Computed values

crystal, space group, case, method, remark, result, experiment
rhombohedral Al4C3, R-3m, -1.2% uniaxial strain along [1-100], revPBE+D3(BJ), -, calculated min. direct gap 2.189 eV, -
C5 Ge2 Pb5, "P3m1, No. 156", under 1 GPa, PET-OMat-S (machine-learned potential), -, volume 19 Å³ per atom, -
sodium copper oxide Na3CuO3, "P42/mnm, No. 136", -0.75% (110) biaxial strain, GGA-PBEsol, -, perpendicular strain ε⊥ along the (110) normal 0.432 %, -
intermetallic NiCu2Zn, "P4/mmm, No. 123", uniaxially strained by -0.8% along [110], CHGNet 0.3.0 (machine-learned potential), -, volume 12 Å³ per atom, unstrained NiCu2Zn (P4/mmm): volume 12.01 Å³/atom (diffraction)
tetragonal HfO2, -, -, revPBE, -, calculated min. direct gap 4.991 eV, "HfO2 (monoclinic, P21/c): smallest direct gap 5.61 eV (powder, 300 K, diffuse reflectance)"
vanadium molybdenum selenide VMoSe4, -, free-standing 2D crystal, GGA-PBE, -, N(E) within ~0.2 eV of EF 0.430 states/eV per atom; spin polarization ratio near the Fermi energy -26.85 %; maximum site-projected spin moment 0.673 μB, -
ordered GeS0.25Se0.5Te0.25, "Pm, No. 6", -1% (001) biaxial strain, GW (G0W0@PBE), -, calculated min. direct gap 0.911 eV, -
fluorite-type SrF2, -, -, PBE0, -, calculated min. direct gap 9.915 eV, -
hexagonal YAlO3, P63/mmc, "+4.5% biaxial strain in the (11-20) plane, other dimensions held", vdW-DF-C09, -, calculated min. direct gap 3.314 eV, -
ordered Sc0.5In0.5N, "P3m1, No. 156", -, GGA-PBE, -, volume 15 Å³ per atom, -
rubidium chloride RbCl, "Fm-3m, No. 225", using the KCl cell parameters, PBE+D3(BJ), doubtful, harmonic mean of the directional hole effective masses 1.382 m_e, -
thorium copper germanide ThCu2Ge2, "P4/nmm, No. 129", -, GGA-PBEsol, -, lowest optical phonon frequency at Γ (imaginary shown as negative) 41.46 cm⁻¹, -
C1 N3 Sc4, "Pm-3m, No. 221", -, GGA-PBEsol, -, density 4.243 g/cm³; average nearest-neighbor distance 2.253 angstrom; cell length a 4.506 angstrom; mean Sc-site bond distance (CN = 6) 2.253 angstrom, -
orthorhombic perovskite RbNbO3, -, -3% (001) biaxial strain, r2SCAN meta-GGA, -, calculated min. direct gap 3.439 eV, -
As1 B3 Ga3 N5, "P3m1, No. 156", under 1 GPa, r²SCAN+rVV10, -, relative change in volume ΔV/V0 -0.773 %, -
Co3 I1 N1 Sn2, "R3m, No. 160", -, GGA-PBEsol, -, formation energy per atom 0.0 eV per atom, -
Al2 N1 P1, "R3m, No. 160", -3% (0001) biaxial strain, DFT-LDA, without LO-TO splitting, highest-frequency Γ mode without LO–TO splitting 654 cm⁻¹, -
TiSiO4, Cmmm, -, GGA-PBE, without LO-TO splitting, highest-frequency Γ mode without LO–TO splitting 827 cm⁻¹, -
14H-SiC, "P3m1, No. 156", +0.75% (10-10) biaxial strain, GGA-PBE, -, electron effective mass m* 0.47 m_e, "unstrained SiC (α, P63mc): electron mass 0.6 m_e (averaged effective mass)"
L12 Ni3Mn, -, -, MACE-MPA-0 (machine-learned potential), -, K0 191 GPa, -
intermetallic LaAu3InAl, "P2/m, No. 10", -, RPBE, -, volume 22 Å³ per atom, -
D023 TiAl3, "I4/mmm, No. 139", -, DFT-LDA, -, N(E) within ~0.2 eV of EF 0.350 states/eV per atom, -
cubic CsPbBr3, Pm-3m, -3% uniaxial strain along [110], GW (G0W0@PBE), -, calculated min. direct gap 2.251 eV, -
C3 Ge1 Si4, "Cm, No. 8", +1.5% axial strain along [010] at fixed cross-section, MACE-MPA-0 (machine-learned potential), -, energy relative to the unstrained structure 2.240 meV/atom; uniaxial stress σ (positive in tension) 3.653 GPa, -